crystal & space group & case & theory & remark & result & lab value \\
\hline
tetragonal zirconium oxide sulfide & P4/nmm & -1% uniaxial strain along [110] & DFT-PBE & - & E$_{strain}$ 1.087 meV atom⁻¹; uniaxial stress (tension positive) -2.525 GPa & - \\
ordered Ge$_{0.75}$Sn$_{0.25}$ & P$\bar{3}$m1 & - & DFT-PBEsol & - & ΔE$_f$ 0.05 eV per atom & - \\
Au-Ag-Sn compound Au$_2$AgSn & P$\bar{6}$m2 & - & DFT-PBEsol & - & ΔE$_f$ -0.01 eV per atom & - \\
Au-In-Sn compound AuInSn & F$\bar{4}$3m & - & DFT-PBEsol & - & second-order elastic constant C$_{44}$ 15.99 GPa; isotropic Poisson ratio (VRH) 0.395; polycrystalline longitudinal sound velocity 3.133 km/s; transverse sound velocity v$_t$ of the polycrystalline aggregate 1.304 km/s; θ$_D$ from elastic constants 152.4 K & - \\
La2TiInO6 & R-3 & - & DFT-PBE & doubtful: it includes the strain energy of another functional's geometry & ΔE$_f$ -2.73 eV per atom & - \\
Ta2O5 & Cmmm & -2% uniaxial strain along [010] & PBE0+D3(BJ) & - & computed smallest valence-to-conduction band gap at the same k-point 4.813 eV & unstrained Ta2O5 (Amm2): band gap 4.0 eV (powder, diffuse reflectance) \\
Cs2CdPbCl6 & Fm-3m & - & PET-MAD-S 1.6 (machine-learned potential) & - & lowest optical-branch frequency at the BZ center (negative for an imaginary mode) -48.41 cm-1 & - \\
Ir2CoAl3 & C2/m & -2.4% uniaxial strain along [010] & SevenNet-0 (machine-learned potential) & - & E$_{strain}$ 1.893 meV atom⁻¹; uniaxial stress (tension positive) -2.061 GPa & - \\